First-principles data

HSE06 hybrid DFT predicts that YSc$_4$N$_5$ (yttrium scandium nitride) (space group I4/m) has a calculated direct gap E$_g$,dir of 1.602 eV.
When Bi2S3 (Pnma) is measured, the smallest direct gap is 1.7 eV (electrodeposited film). B3LYP predicts that bismuth trisulfide (space group R$\bar{3}$) has a calculated direct gap E$_g$,dir of 1.882 eV.
GLLB-SC gives a two-dimensional crystal of ZnBi$_2$Te$_4$ (zinc bismuth telluride) (biaxially strained in plane by +2.4%) a calculated direct gap E$_g$,dir of 1.561 eV.
WC predicts that Ge1 Si5 (space group P3m1) (at 4 GPa) has a calculated direct gap E$_g$,dir of 1.241 eV.
Experiment gives BaTiO3 (Pm-3m) a band gap of 3.41 eV (thermal gap from high-temperature equilibrium conductivity (above 600 C), conductivity minimum vs PO2). DFT (PBE) gives cubic perovskite barium titanium oxide a calculated direct gap E$_g$,dir of 1.841 eV.
PBEsol0 predicts that B2 N1 P1 (space group Cmm2) (at 1 GPa) has a calculated direct gap E$_g$,dir of 2.489 eV.
r2SCAN meta-GGA gives SnGeO2 (space group P4/nmm) a calculated direct gap E$_g$,dir of 2.273 eV.
In the lab, ZnS (P63mc) shows a band gap of 3.85 eV (4H). revPBE predicts that 4H-zinc(II) sulfide has a calculated direct gap E$_g$,dir of 2.175 eV.
rev-vdW-DF2 predicts that Cd2AsPTe6 (space group Cm) (-1.5% uniaxial strain along [010]) (remark: doubtful: the gap is so narrow that the bands may be crossed or inverted) has a calculated direct gap E$_g$,dir of 0.214 eV.
As measured, KCaF3 (Pnma) has a band gap of 10.86 eV. r2SCAN+D4 gives KCaF3 (space group Pm-3m) a calculated direct gap E$_g$,dir of 7.254 eV.
HSE06@PBE gives ordered Sn$_{0.75}$Ge$_{0.25}$O$_2$ (space group Immm) (strained +2.25% in shear between [010] and [100]) a calculated direct gap E$_g$,dir of 2.424 eV.
DFT (PBEsol) predicts that a two-dimensional crystal of ordered InSe$_{0.5}$S$_{0.5}$ (biaxially strained in plane by +2%) has a calculated direct gap E$_g$,dir of 1.275 eV.
DFT (PBE) gives a two-dimensional crystal of molybdenum(IV) telluride a calculated direct gap E$_g$,dir of 1.083 eV.
DFT-LDA gives Ti2GeO6 (space group C222) (-1.2% uniaxial strain along [100]) a calculated direct gap E$_g$,dir of 3.731 eV.
In the lab, CsSnCl3 (Pm-3m) shows a band gap of 2.83 eV (cubic perovskite, powder, 300 K, UV-visible diffuse reflectance). DFT (PBE) predicts that cubic cesium trichlorostannate has a calculated direct gap E$_g$,dir of 0.693 eV.
GW (G₀W₀@PBE) gives LuCuNCl (space group P3m1) (remark: doubtful) a calculated direct gap E$_g$,dir of 2.930 eV.
HSE06@PBE gives ordered Ga$_{0.8}$Al$_{0.2}$P (space group Cm) a calculated direct gap E$_g$,dir of 2.668 eV.
DFT (PBE) predicts that cubic PbTiO3 (space group Pm-3m) has a calculated direct gap E$_g$,dir of 1.649 eV.
Experimentally, unstrained TiO2 (rutile, P42/mnm) has a smallest direct gap of 3.2 eV. GFN1-xTB (tight binding) gives rutile TiO2 (space group P42/mnm) (+1.5% biaxial strain in the (001) plane, other dimensions held) a calculated direct gap E$_g$,dir of 1.515 eV.
PBE0@PBE predicts that ZnSnF6 (space group Pm) (-4.5% biaxial strain in the (100) plane) has a calculated direct gap E$_g$,dir of 4.976 eV.
RPBE predicts that Ba$_2$ZrTiO$_6$ (barium zirconium titanium oxide) (space group Amm2) has a calculated direct gap E$_g$,dir of 3.205 eV.
DFT (PBE) gives SnWS$_5$ (tin tungsten sulfide) (space group C2) a calculated direct gap E$_g$,dir of 0.254 eV.
DFT (PBEsol) predicts that Pb$_3$ZrTi$_2$O$_9$ (lead zirconium titanium oxide) (space group P4mm) has a calculated direct gap E$_g$,dir of 1.998 eV.
HSE06@PBE predicts that Ge2 N4 Si1 (space group I$\bar{4}$2d) (-3.6% (001) biaxial strain) has a calculated direct gap E$_g$,dir of 4.446 eV.